DFT-HSE06 gives the (010) ordered TlCl0.6Br0.4 surface (C2/m) (thickness t = 6.6 Å) a surface energy per unit area of 0.14 J/m².

PET-OMat-S (machine-learned potential) gives the (110) surface of Ag-Au-Pd-Sn compound AgAuPdSn (F-43m) (thickness t = 4.6 Å) (remark: doubtful: the cells may differ in a second way, such as a distortion that only some of them made, so their differences needn't come from the stated change) a surface energy per unit area of 0.65 J/m².

M06-SX gives cobalt substituting for copper (Co_Cu) in Cu2ZnSiS3Se (Cm) (on 1 of 8 sublattice sites) a theoretical maximum bandgap in the neighbourhood of the Fermi energy of 2.038 eV, a theoretical HOMO-LUMO energy gap ΔEHL of 2.038 eV, a net spin magnetization integrated over the cell of 2 Bohr magnetons and a maximum local spin moment of 1.880 Bohr magnetons.

optB88-vdW predicts that molybdenum carbide (Mo2C) (Pnnm) has a density of states within about 0.2 eV of the Fermi energy of 0.572 states/eV per atom.

MS-B86bl predicts that the (101) surface of gold silver germanide (Au5Ag4Ge) (P4/mmm) (thickness t = 5.7 Å) has a work function Φ of 4.64 eV.

DFT-PBEsol predicts that B5P2AsSb2 (Imm2) (remark: without LO-TO splitting) has a maximum zone-center phonon frequency (no LO-TO splitting) of 720 cm-1.

r2SCAN+SOC predicts that ordered IrIn0.5Ga0.5 (P4/mmm) has a density of states within about 0.4 eV of the Fermi energy of 0.316 states/eV per atom.

DFT-HSE06 gives the (100) surface of CuFeSb (P4/nmm) (7.7 Å film) a theoretical energy band gap of 0.00 eV.

DFT-r2SCAN predicts that the (10-10) surface of RbVBr3 (P63/mmc) (12.7 Å film) has an ionization potential (IP) of 3.53 eV.

DFT-HSE06 predicts that a neutral Cl vacancy (2-fold site) in FeCl4 (Cmmm) (40-atom cell) (remark: doubtful) has a theoretical maximum bandgap in the neighbourhood of the Fermi energy of 0.470 eV.

evGW0@r2SCAN predicts that tetragonal KN3 has a theoretical energy band gap of 7.47 eV.

DFT-PBEsol predicts that CsCaSbBr6 (P312) has a heat of formation of -1.52 eV atom⁻¹.

r2SCAN+SOC predicts that phosphorus substituting for arsenic (P_As) (4-fold site) in lanthanum cobalt nickel arsenide (LaCoNiAs2) (Cmme) (on 1 of 12 sublattice sites) has a density of states within about 0.4 eV of the Fermi energy of 0.563 states/eV per atom.

HSE06+D3 gives a nanosheet of Bi3Sb3S4Te5 (P1) (N = 2 layers) a theoretical lowest direct band-gap energy E_dir of 0.812 eV.

DFT-PBEsol predicts that the Mg-Y-Ru compound MgY6Ru5 (Immm) has a density of states within about 0.4 eV of the Fermi energy of 0.640 states/eV per atom, a G_Hill of 43.93 GPa, a Hill Young's modulus EH of 115.9 GPa, a VRH Poisson's ratio of 0.319, a speed of sound (longitudinal, polycrystalline) of 4.713 km s⁻¹ and an aggregate shear-wave velocity VS of 2.429 km s⁻¹.

DFT-HSE06 predicts that the (010) Fe2P2O7 surface (C2/m) (thickness t = 4.0 Å) has a maximum local spin moment of 3.558 Bohr magnetons.

BEEF-vdW gives the (100) surface of Nb-Ir-In compound Nb2Ir2In (P4/mbm) (thickness t = 3.8 Å) a surface energy per unit area of 1.90 J/m².

DFT-r2SCAN predicts that neutral germanium on the cobalt site (Ge_Co) in titanium ruthenium cobalt germanide (TiRuCoGe) (F-43m) (32-atom host supercell) has an average outward movement of the atoms coordinating the defect site of 0.075 Å and a largest atomic shift in the host crystal of 0.116 Å.

DFT-r2SCAN gives a neutral Pd vacancy (14-fold site) in Y2Pd6B (P4/mmm) (36-atom cell) a density of states within about 0.4 eV of the Fermi energy of 0.273 states/eV per atom.

DFT-r2SCAN gives a neutral Si-on-Au antisite (8-fold site) in CaAu6Si2 (P4/mmm) (36-atom cell) a density of states within about 0.4 eV of the Fermi energy of 0.292 states/eV per atom.

DFT-HSE06 gives germanium substituting for antimony (Ge_Sb) (site 2 of 3) in InGa3AsSb3 (Pm) (on 1 of 12 sublattice sites) a theoretical HOMO-LUMO energy gap ΔEHL of 0.000 eV.

DFT-HSE06 gives the (100) surface of Y2Pd2Au (P4/mbm) (7.4 Å film) (remark: doubtful: it includes the strain energy of another functional's geometry) a surface energy per unit area of 1.27 J/m².

WC predicts that A15 Nb3Ge has a density of states within about 0.4 eV of the Fermi energy of 1.124 states/eV per atom.

DFT-HSE06 predicts that a neutral La vacancy in MgLa2Ni4Ge3 (P-4m2) (30-atom cell) has a density of states within about 0.4 eV of the Fermi energy of 0.490 states/eV per atom.

HISS gives the (001) surface of Y-Zr-Ga compound YZr2Ga (Cmcm) (thickness t = 8.3 Å) a theoretical energy band gap of 0.00 eV.

DFT-HSE06 predicts that ruthenium substituting for gold (Ru_Au) in A15 Ta3Au (on 1 of 8 sublattice sites) has a density of states within about 0.4 eV of the Fermi energy of 0.827 states/eV per atom.

DFT-PBEsol gives ordered PuSe0.25S0.75 (Pm-3m) a crystal density of 11.01 g/cc, an average distance from each atom to its closest neighbor of 2.789 Å, a unit-cell edge length a of 5.579 Å, a mean bond length at the Se site for 6-fold coordination of 2.789 Å and a mean bond length at the S site for 6-fold coordination of 2.789 Å.

DFT-PBEsol gives the (100) surface of Ag-In compound Ag3In (I4/mmm) (thickness t = 6.2 Å) a density of states within about 0.2 eV of the Fermi energy of 0.333 states/eV per atom.

r2SCAN+rVV10 predicts that the (001) surface of ytterbium nickel phosphide (YbNi4P2) (P4_2/mnm) (thickness t = 8.8 Å) (remark: doubtful: it includes the strain energy of another functional's geometry) has a surface energy per unit area of 2.20 J/m².

r2SCAN+D3(BJ) predicts that UNI (P4/nmm) has a mean atomic volume of 24.1 Å³ per atom. As measured, it has a volume of 24.43 Å³/atom (diffraction).

r2SCAN+D3(BJ) gives hafnium substituting for bismuth (Hf_Bi) in bismuth rhodium fluoride (BiRhF6) (R-3) (on 1 of 4 sublattice sites) a substitution energy E_sub of -5.98 eV.

optB88-vdW predicts that the (100) surface of Ba-In-Bi compound Ba2In3Bi2 (C2/m) (thickness t = 17.3 Å) has a density of states within about 0.2 eV of the Fermi energy of 0.515 states/eV per atom.